tetragonal TiZrPb2O6 [P4mm] was studied in HSE06, where its theoretical smallest direct gap equals 4.047 eV. Within r²SCANh, cubic TiSiO4 [F-43m] (F-43m starting geometry) is found to have a theoretical smallest direct gap of 5.717 eV. Within optB88-vdW, HfRu2TiO8 [Pmm2] (on the lattice of HfZr2TiO8) is found to have a theoretical smallest direct gap of 0.479 eV. Au4NF [P-43m] (at 5 GPa) was studied in B3LYP, where its theoretical smallest direct gap equals 1.188 eV. Within GW (G0W0 from PBE), cubic CsPbBr3 [Pm-3m] is found to have a theoretical smallest direct gap of 2.489 eV. Within PBE0+D3(BJ), Ba2ZrTiO6 [Fm-3m] is found to have a theoretical smallest direct gap of 4.671 eV. Within PBEsol, w-BN [P63mc] (+1.5% uniaxial strain along [11-20]) is found to have a theoretical smallest direct gap of 8.045 eV. When BN (hexagonal (h-BN), P63/mmc) is measured, the smallest direct gap is 6.4 eV (film, 300 K, photocurrent spectroscopy). Within r2SCAN, trigonal Al2GaSb3 [P3m1] (+2.4% strain applied along the [0001] axis) is found to have a theoretical smallest direct gap of 0.698 eV. Within HSE06@PBE, rhombohedral NbAgO3 [R-3] is found to have a theoretical smallest direct gap of 4.108 eV. Measurements on NbAgO3 (Pbcm) find a band gap of 2.8 eV (polycrystal, UV-vis absorption). Within GW (G0W0 from PBE), cubic GeC [F-43m] (using the SiC cell parameters) is found to have a theoretical smallest direct gap of 5.862 eV. Within HSE06@PBE, trigonal Al2GaN3 [P3m1] (+1% strain applied along the [0001] axis) is found to have a theoretical smallest direct gap of 4.241 eV. In experiments on Al2GaN3 (alloy, P63mc), the band gap is 4.87 eV (film, optical transmittance and reflectance). Within optB88-vdW, KLiH2Te2 [Pm] (-1.6% uniaxial strain along [001]) is found to have a theoretical smallest direct gap of 2.177 eV. Within PBE0@PBE, monoclinic Al5GaSb6 [Pm] is found to have a theoretical smallest direct gap of 2.110 eV. rhombohedral SnPbTe2 [R-3m] was studied in HSE06, where its theoretical smallest direct gap equals 0.512 eV. Within HSE06, trigonal Cd4SSe2Te [P3m1] ((0001) plane strained biaxially by +1.5%) is found to have a theoretical smallest direct gap of 0.967 eV. rhombohedral TaLi7O6 [R3] (+4.5% strain along the [0001] axis, no transverse cell relaxation) was studied in HSE06@PBE, where its theoretical smallest direct gap equals 6.649 eV. monoclinic AlGaSc2O6 [Cm] was studied in PBE, where its theoretical smallest direct gap equals 2.871 eV. rhombohedral ZnMg3Si2O8 [R-3m] ((0001) plane strained biaxially by +1.6%) was studied in HSE06@PBE, where its theoretical smallest direct gap equals 5.114 eV. Within HSE06, cubic WCl6 [Im-3m] is found to have a theoretical smallest direct gap of 2.770 eV. hexagonal NbGaC2 [P6_3mc] ((11-20) plane strained biaxially by -1.5%) was studied in WC (remark: doubtful: the gap is so narrow that the bands may be crossed or inverted), where its theoretical smallest direct gap equals 0.472 eV. monoclinic Bi4PO4Cl [C2/m] ((001) plane strained biaxially by -2%) was studied in PBE, where its theoretical smallest direct gap equals 0.360 eV. tetragonal ZrHfO4 [I4_1md] was studied in PBE, where its theoretical smallest direct gap equals 3.748 eV. Within WC, ScBN2 [P3m1] is found to have a theoretical smallest direct gap of 1.980 eV. rhombohedral KHP2O6 [R32] was studied in PBEsol+D3(BJ), where its theoretical smallest direct gap equals 0.259 eV. tetragonal BaTiO3 [P4mm] (+1.6% biaxial strain in the (100) plane) was studied in PBE, where its theoretical smallest direct gap equals 2.325 eV. In experiments on unstrained BaTiO3 (tetragonal, P4mm), the smallest direct gap is 3.13 eV (single crystal, 298 K, from k^2 extrapolation, optical absorption edge). Within B3LYP, rhombohedral CdCsCl3 [R-3m] is found to have a theoretical smallest direct gap of 4.889 eV. When CdCsCl3 (P63/mmc) is measured, the optical gap is 4.75 eV (optical absorption). Within HSE03, tetragonal Sc4InN5 [I4/m] is found to have a theoretical smallest direct gap of 2.358 eV. tetragonal CdK2SiSe4 [I-4] (+1.5% strain applied along the [110] axis) was studied in LAK, where its theoretical smallest direct gap equals 2.691 eV. Within HSE06@PBE, a 2D sheet of Sb3GaSe4Te2 (under an in-plane biaxial strain of +0.5%) is found to have a theoretical smallest direct gap of 0.903 eV. ilmenite TiMgO3 was studied in PBEsol0, where its theoretical smallest direct gap equals 6.001 eV. When it is measured, the band gap is 3.7 eV (298 K). CdIn2GeO6 [R3] was studied in HSE06@PBE, where its theoretical smallest direct gap equals 2.743 eV. monoclinic GaInO3 [Cm] (-3.6% strain along the [010] axis, no transverse cell relaxation) was studied in HSE03, where its theoretical smallest direct gap equals 2.787 eV. Measurements on unstrained GaInO3 (β-Ga2O3 type, C2/m) find a band gap of 3.3 eV (approximate).